## Ni3Hg2S2 in R-3m, rhombohedral
r²SCAN results
volume per atom: 17 Å³ per atom

## Re3B4C in P-6m2, hexagonal
r²SCAN results
magnetic moment per atom: 0.0 μB per atom

## lithium magnesium orthosilicate in I-4, tetragonal, temperature: 300, bands: hse06, doping: 20
Boltzmann transport at a constant relaxation time (r2SCAN's bands fitted to HSE06's, without spin-orbit coupling) results
Seebeck coefficient at 300 K and a hole concentration of 10²⁰ cm⁻³ in the constant relaxation time approximation: 430 uV/K
hole m*_cond at p = 10²⁰ cm⁻³ and 300 K: 4.85 m_0
complexity factor N_v*K* at a hole doping level of 10²⁰ cm⁻³ and T = 300 K: 4.5
peak thermoelectric power factor (PF) for holes at 300 K with a constant relaxation time of 10 fs: 31.2 μW/(cm K²)
best-axis power factor S²σ at optimal hole doping at 300 K for a relaxation time of 10 fs: 38.3 μW/(cm K²)
p-type PF_best/PF_worst at 300 K and the optimal doping for the best axis: 2.2

## CoAl3Te in P4/nmm, tetragonal
r2SCAN+rVV10 results
ħω_p (largest principal component): 4.09 eV
largest minus smallest principal plasma frequency: 2.74 eV

## ordered Cd0.5Zn0.5O2H2 in P-3m1, trigonal
r2SCAN+rVV10 results
volume per atom: 9 Å³ per atom

## Ba2PBr in R-3m, rhombohedral
r2SCAN+rVV10 results
magnetic moment per atom: 0.0 μB per atom

## Ho2InGe2 in P4/mbm, tetragonal
PBEsol, at 300 K with vibrations results
atomic volume at 300 K with phonon contributions (PBEsol): 21.97 Å³ per atom
observed: volume 21.81 Å³/atom (120 K, diffraction)

## rubidium germyl in R3m, rhombohedral
HSE06 results
calculated direct gap E_g^dir: 2.79 eV

## Li2HgSBr2 in Cmc21
r2SCAN+rVV10 results
density ρ: 4.49 g/cm^3
signed distance to the hull of all other phases (positive above): 32 meV atom⁻¹
cohesive energy of the solid: 2.88 eV atom⁻¹

## Sc2Re3Si4 in P21/c, monoclinic
r²SCAN results
magnetic moment per atom: 0.0 μB per atom

## MgAlTe2I in P3m1, trigonal
HSE06 results
calculated energy gap: 2.0 eV

## SrPdP in P-6m2, hexagonal
r2SCAN, from the optical spectrum results
conduction-electron plasma energy: 4.94 eV

## SrAlSi in P-6m2, hexagonal
r²SCAN results
E_f: -0.5 eV atom⁻¹

## RbLiPb2Te3 in R3m, rhombohedral
an optimally tuned hybrid (PBE-based) results
tuned short-range exact-exchange mixing parameter: 34.3 %
spread of the Wannier function used for tuning: 4.45 Å²

## YAl2AsSe6 in P1, triclinic
r2SCAN+rVV10 results
volume per atom: 27 Å³ per atom

## ordered BaHf0.875Ti0.125O3 in P4mm, tetragonal
r²SCAN results
E_f: -3.6 eV atom⁻¹

## PbMnTeI2 in P3m1, trigonal
r2SCAN+rVV10 results
density ρ: 6.26 g/cm^3
signed distance to the hull of all other phases (positive above): 50 meV atom⁻¹
cohesive energy of the solid: 3.03 eV atom⁻¹

## Ni5GaAs in P4/mmm, tetragonal
anisotropic Eliashberg theory in PBEsol results
superconducting critical temperature T_c (anisotropic Migdal–Eliashberg): 0.0 K

## In2AlF9 in P321, trigonal
HSE06 results
calculated direct gap E_g^dir: 7.12 eV

## ZnPt(CN)4 in Pccm
r²SCAN results
high-frequency relative permittivity: 2.76
frequency of the lowest Γ-point optical mode: 38 1/cm
highest zone-centre phonon wavenumber with the longitudinal-optical (LO) correction: 2291 1/cm

## trisodium trithioarsenite in P213, cubic
r2SCAN+rVV10, for one domain at 0 K results
abs(d_33): 0.0 pC/N

## LuNiIrB in C2, monoclinic
PBE, from the Fermi surface results
⟨ħω_p⟩: 2.19 eV

## Tl4TiO4 in I41/a, tetragonal
r²SCAN results
magnetic moment per atom: 0.0 μB per atom

## ordered TaSe1.5S1.5 in P21/m, monoclinic, spin polarization neglected
vdW-DF3-opt2 results
density ρ: 7.01 g/cm^3
total density of states (TDOS) at E_F: 0.08 per eV per atom

## ordered Na0.5Li0.5NbO3 in R3, rhombohedral
r2SCAN, for one domain at 0 K results
abs(d_33): 11.7 pC/N

## Al2TeO6 in P-31m
a calculation of effective masses (r2SCAN on HSE06's structure, without spin-orbit coupling) results
smallest principal effective mass of holes: 0.65 m_0
hole effective mass in the heaviest direction: 8.86 m_0
energy separation between the highest and second-highest valence bands at the VBM k-point: 0.60 eV
closest approach in energy of the next band to the lowest conduction band in the vicinity of the CBM: 5.00 eV
smallest separation ΔE_min to the next band for near-edge hole states: 0.34 eV

## MnNiP in P-62m, hexagonal
r²SCAN results
root mean square Fermi velocity: 2.50 10⁵ m/s

## thallic chloride in I4/mmm, tetragonal
G0W0 with spin-orbit coupling results
calculated energy gap: 4.3 eV

## GST225 in R-3m, rhombohedral
r2SCAN+D4 results
E_f: -0.1 eV atom⁻¹
observed: Ge2Sb2Te5 (layered tetradymite-like, P-3m1): formation enthalpy -96.16 kJ/mol, or -0.1107 eV/atom (298 K, silver-saturated, extrapolated from 455-505 K, EMF of galvanic cells)

## TlPd2Se3 in P-3m1, trigonal
r2SCAN+rVV10 results
E_f: -0.4 eV atom⁻¹

## LiRaF3 in P63/mmc
r²SCAN results
remark: without LO-TO splitting
highest-frequency Γ mode without LO–TO splitting: 504 1/cm

## lead metaborate in Pbcn, orthorhombic
r²SCAN results
static k value: 14
observed: PbB2O4 (amorphous): static permittivity 17.7 (glass)